Crystal  Space group  Case  Method  Bulk modulus B0 [GPa]  experimental value
carbon  Fd-3m  pressure: 8 GPa  PET-MAD-S 1.6 (machine-learned potential)  439  C (diamond, Fd-3m) at ambient pressure: bulk modulus 443 GPa
GaBSb₂  P3m1  -  DFT (PBEsol)  69  -
CuNi₃Co₄  Pmmm  -  EAM (force field)  174  -
indium monoselenide  Pnnm  -  DFT (PBEsol)  33  InSe (3-layer polytype, R3m): bulk modulus 24 GPa (single crystal, single-crystal X-ray diffraction under pressure)